Computed values

## (AsH3)(H2S)7(As4S4)4 (P1)
an optimally tuned hybrid (PBE-based, with a spin-orbit correction) results
calculated difference between the minimum direct gap and the fundamental gap with the optimally tuned hybrid functional: 0.00 eV

## Ti<sub>2</sub>Ir<sub>2</sub>PtZn (C2/m), (310) surface plane
PBEsol results
work function Φ: 4.7 eV

## Co<sub>2</sub>Pt<sub>6</sub>B (Fm-3m)
r2SCAN results
mass density: 16.87 g cm⁻³
energy relative to the most stable decomposition products: 62 meV atom⁻¹
cohesion energy: 5.64 eV per atom
electronic density of states at the Fermi level N(E<sub>F</sub>): 0.54 per eV per atom

## Li<sub>5</sub>Zn<sub>2</sub>GaN<sub>4</sub> (I-4), (100) surface plane
r2SCAN results
remark: perhaps lowered by a distortion
surface energy per unit area: 1.7 J m⁻²

## ZnPtO3 (R-3), (0001) surface
r2SCAN results
ionization potential: 6.2 eV

## SrCo<sub>2</sub>Al<sub>9</sub> (P6/mmm), (20-21) surface plane, spin-unpolarized
r2SCAN results
surface energy per unit area: 1.4 J m⁻²

## Ce2SbO2 (P-3m1)
r2SCAN results
average volume per atom: 21 Å^3/atom
measured: Ce2SbO2 (I4/mmm): volume 22.05 Å³/atom (diffraction)

## Ti2AlC MAX phase (P63/mmc)
r2SCAN results
net magnetic moment μ: 0.0 Bohr magnetons per atom